{"compound": "monoclinic Bi₂NbO₅", "space_group": "P2/c", "method": "r2SCAN+rVV10", "mean atomic volume [Å^3/atom]": 14.8}
{"compound": "orthorhombic NiFeHfO₅", "space_group": "Pbca", "method": "r2SCAN+U", "mean atomic volume [Å^3/atom]": 11.0}
{"compound": "cubic Mo₆OsSi", "space_group": "Pm3̄", "method": "r2SCAN", "mean atomic volume [Å^3/atom]": 15.0}
{"compound": "orthorhombic ZrSi₃", "space_group": "Cmcm", "system": "NM calculation", "method": "r2SCAN", "mean atomic volume [Å^3/atom]": 17.0}
{"compound": "orthorhombic YFeC₂", "space_group": "Amm2", "method": "r2SCAN", "mean atomic volume [Å^3/atom]": 12.4}
{"compound": "Sc3MoN4", "space_group": "C2", "method": "r2SCAN", "mean atomic volume [Å^3/atom]": 10.9}
{"compound": "rhombohedral BiNi₂TiO₆", "space_group": "R3̄", "method": "r2SCAN+U+rVV10", "mean atomic volume [Å^3/atom]": 11.7}
{"compound": "monoclinic ScBO₃", "space_group": "P2₁", "method": "r2SCAN", "mean atomic volume [Å^3/atom]": 9.3, "measured": "ScBO3 (R-3c): volume 9.93 Å³/atom (diffraction)"}
{"compound": "trigonal LiMgGaAlPbBi", "space_group": "P3", "method": "r2SCAN", "mean atomic volume [Å^3/atom]": 24.5}
{"compound": "triclinic ordered K₀.₇₅Na₀.₂₅AgNO₃F", "space_group": "P1", "method": "r2SCAN", "mean atomic volume [Å^3/atom]": 14.4}
{"compound": "trigonal Ti₂N₂S", "space_group": "P3̄m1", "method": "r2SCAN", "mean atomic volume [Å^3/atom]": 12.1}
{"compound": "monoclinic PdIr₂S₄", "space_group": "P2₁/c", "method": "r2SCAN+rVV10", "mean atomic volume [Å^3/atom]": 16.6}